Computed values

[r2SCAN+SOC] Cu5Sn in #155: formation energy = 0.05 eV per atom
[DFT-PBEsol] PbZnSSe in #156: mean electron effective mass = 0.19 electron masses
[MACE-MPA-0 (machine-learned potential)] KNaCu2Te2 in #164 (remark: without LO-TO splitting): highest zone-center phonon frequency = 177 cm⁻¹
[CHGNet 0.3.0 (machine-learned potential)] Mg3ZnSe4 in #38, -1% isotropic strain within the (010) plane: energy relative to the unstrained cell = 0.586 meV/atom, mean in-plane stress, positive in tension = -0.400 GPa
[DFT-r2SCAN] ditantalum pentoxide in #12, +2% isotropic strain within the (100) plane (remark: without LO-TO splitting): highest zone-center phonon frequency = 977 cm⁻¹
[DFT-HSE06] AgCuAl2Te4 in I-4, +3% biaxial strain in the (100) plane: theoretical band gap = 1.84 eV
[r2SCAN+SOC] SrZnPdGe2 in #119: density of states within about 0.2 eV of the Fermi level = 0.318 states/eV per atom
[vdW-DF2] VPt in #123, +3% isotropic strain within the (100) plane: volume = 16.2 Å³ per atom [observed: unstrained VPt (P4/mmm): volume = 14.08 Å³/atom (diffraction)]
[DFT-r2SCAN] SrPbSn2O6 in R3: formation energy = -2.00 eV per atom
[DFT-r2SCAN] LiFeCl4 in Cmmm (remark: doubtful: it relaxed to a cell whose proportions differ from the given one's by over 8%): formation energy = -1.38 eV per atom
[optB86b-vdW] Ca2InO3F in #129: mean electron effective mass = 0.39 electron masses
[GAM] InGa2P3 in #119 (remark: without LO-TO splitting): highest zone-center phonon frequency = 355 cm⁻¹
[PET-OMat-S (machine-learned potential)] Ti3Mo2Co in #123: shear modulus (Hill average) = 31.21 GPa, Young's modulus (Hill average) = 88.14 GPa, elastic constant C11 = 221.7 GPa, elastic constant C12 = 153.7 GPa, elastic constant C13 = 128.4 GPa, elastic constant C33 = 239.9 GPa
[DFT-PBEsol] Cu6Zn2N in #225: volume = 11.5 Å³ per atom
[PET-MAD-S 1.6 (machine-learned potential)] BaSr3SnGe3 in Pmm2: volume = 31.5 Å³ per atom
[DFT-HSE06] Mo2NbSb in #131 (remark: doubtful: it includes the strain energy of another functional's geometry): formation energy = -0.12 eV per atom
[MACE-MPA-0 (machine-learned potential)] La3RuZn2 in #123, -1.6% isotropic strain within the (001) plane (remark: without LO-TO splitting): highest zone-center phonon frequency = 110 cm⁻¹
[AM05] Zr2TaSn in #63: theoretical band gap = 0.00 eV
[MGGAC] CuSnSb in #216: theoretical band gap = 0.00 eV
[DFT-r2SCAN] MgTaNi2 in #225, cell parameters taken from MgTaRu2: mean distance to the nearest neighbour = 2.695 Å, mean distance from the Ni site to its 8 nearest neighbours = 2.695 Å
[GLLB-SC] SrCaS2 in #166: mean electron effective mass = 0.45 electron masses
[mBJ] AlBN2 in #160, at 1.5 GPa: theoretical smallest direct gap = 5.468 eV
[DFT-PBEsol] Be2Al2Si2P5N in #1, -2.4% axial strain in the [100] direction (remark: without LO-TO splitting): highest zone-center phonon frequency = 696 cm⁻¹
[DFT-HSE06] Cu2Zn4GeSi in #187: density of states within about 0.2 eV of the Fermi level = 0.260 states/eV per atom